PBEsol predicts that 8H-ZnS (P63mc) (+2% biaxial strain in the (0001) plane) has an atomic volume of 19.8 A^3/atom. In experiments on unstrained ZnS (8-layer polytype, P63mc), the volume is 19.71 Å³/atom (diffraction). PBEsol gives Si2GeC (Cm, No. 8) an atomic volume of 15.0 A^3/atom. PBEsol gives K2HgO2 (I4/mmm, No. 139) (-1% uniaxial strain along [110]) a static ε_r of 6.5. MACE-MPA-0+D3(BJ) (machine-learned potential) predicts that 9R-barium manganese trioxide (remark: not the ground state) has an atomic volume of 13.5 A^3/atom. When it is measured, the volume is 12.93 Å³/atom (diffraction). LDA gives ScNbInC (P-6m2, No. 187) a calculated band gap E_g of 0.00 eV. PBE predicts that Er3MnC4 (Immm, No. 71) has an a of 3.713 Å, a lattice parameter b of 4.510 Å and a c-axis length of 12.71 Å. WC gives HgZn2S3 (P3m1, No. 156) an electron effective mass m* of 0.09 m₀. PBE+U predicts that LiFe2Co3O8 (R3m, No. 160) has a net spin moment of 0.00 Bohr magnetons per atom. PET-OMat-S (machine-learned potential) gives Ca3PBi (Pm-3m, No. 221) an atomic volume of 31.9 A^3/atom. LDA gives chromic sulfide (Cr2S3) (R-3, No. 148) a formation energy of -0.79 eV atom⁻¹. Experimentally, Cr2S3 (phase not stated) has a formation enthalpy of -110 kcal/mol (298 K). SevenNet-l3i5 (machine-learned potential) predicts that CoZrNi2Si4 (Pm, No. 6) (remark: doubtful: it relaxed to a cell whose proportions differ from the given one's by over 8%; without LO-TO splitting) has a highest phonon wavenumber at q = 0 (without LO–TO splitting) of 494 cm-1. PBE gives Ge2STe (Cm) an atomic volume of 25.1 A^3/atom. PBEsol predicts that AuAgTe4 (P2/c, No. 13) (-4.5% biaxial strain in the (100) plane) has a mean in-plane stress σ_∥ (positive = tensile) of -2.289 GPa. MACE-MPA-0 (machine-learned potential) gives CoNiGe2 (Pmc21) (+3.38% shear strain between [100] and [010]) a strain energy E_s of 4.307 meV/atom and a shear component of the stress tensor of 3.014 GPa. PBE predicts that half-Heusler ErNiSb (F-43m, No. 216) (remark: doubtful) has an average DOS within approximately ±0.2 eV of the Fermi level of 5.652 states/eV per atom and a spin polarization P close to the Fermi level of -95.81 %. r2SCAN gives SrHg (Pm-3m) an atomic volume of 31.3 A^3/atom. As measured, SrHg (Pm-3m) has a volume of 30.16 Å³/atom (diffraction). PET-OMAD-S (machine-learned potential) gives Ta4B3 (R3m, No. 160) (remark: without LO-TO splitting) a highest phonon wavenumber at q = 0 (without LO–TO splitting) of 660 cm-1. LDA gives Mn2ZrTiO6 (R3, No. 146) (-1.5% biaxial strain in the (0001) plane) an atomic volume of 10.6 A^3/atom. CHGNet 0.3.0 (machine-learned potential) gives a free-standing 2D crystal of Mo2Se2TeS (+0.75% biaxial strain in its plane) a lowest ω_opt(Γ) (< 0 if imaginary) of 45.54 cm-1. PET-OMat-S (machine-learned potential) predicts that FeCo2NiB4 (Pm, No. 6) (-1% biaxial strain in the (010) plane) has a strain energy E_s of 1.824 meV/atom and a mean in-plane stress σ_∥ (positive = tensile) of -3.743 GPa. PET-MAD-S 1.6 (machine-learned potential) gives HfO2 (P42/nmc) (+4.5% biaxial strain in the (001) plane, other dimensions held) a strain energy E_s of 81.91 meV/atom and a mean in-plane stress σ_∥ (positive = tensile) of 23.90 GPa. HSE06@PBE predicts that Sn2Ge2Se3Te (Pm, No. 6) has a calculated band gap E_g of 0.64 eV. PBE predicts that θ-Al2O3 (C2/m) (+2% biaxial strain in the (001) plane) has an atomic volume of 10.0 A^3/atom. In experiments on unstrained Al2O3 (C2/m), the volume is 9.37 Å³/atom (diffraction). PBEsol gives CaCu5-type LaCu5 (P6/mmm) an average nearest-neighbor distance of 2.581 Å, an a of 5.099 Å, a c-axis length of 4.063 Å and a d_avg (Cu site to first-shell neighbours) of 2.522 Å. Experimentally, it has a = 5.169 Å (CaCu5 type). PBE gives B2NP (R3m, No. 160) a formation energy of -0.26 eV atom⁻¹. mBJ gives CdSnSiGeO7 (P1, No. 1) (-1.2% uniaxial strain along [010]) an electron effective mass m* of 0.40 m₀. PBE+D3 predicts that Cs2LiBiBr6 (Fm-3m, No. 225) (+1% uniaxial strain along [111]) (remark: doubtful) has a m_h* (harmonic average over directions) of 1.175 m₀. LDA gives CuAlBr4 (Cmmm) (remark: doubtful: the gap is so narrow that the bands may be inverted) a m_h* (harmonic average over directions) of 1.416 m₀. PBE predicts that W4Ni2B (Fd-3m, No. 227) has an a of 11.40 Å. PBEsol gives RuNi (C2/m) (on the lattice of RuRh) an average nearest-neighbor distance of 2.607 Å and an average distance from the Ni site to its 12 nearest neighbors of 2.669 Å. PBE+D3 gives Li8SiGeO8 (Amm2) (+1% uniaxial strain along [010]) an electron effective mass m* of 0.63 m₀. PBEsol predicts that Cd3HgZnS5 (Cm, No. 8) has a ρ of 5.370 g/cm3, an average nearest-neighbor distance of 2.444 Å, an a of 21.12 Å, a lattice parameter b of 4.042 Å, a c-axis length of 5.748 Å and an angle β between the conventional lattice vectors a and c of 105.8 degrees.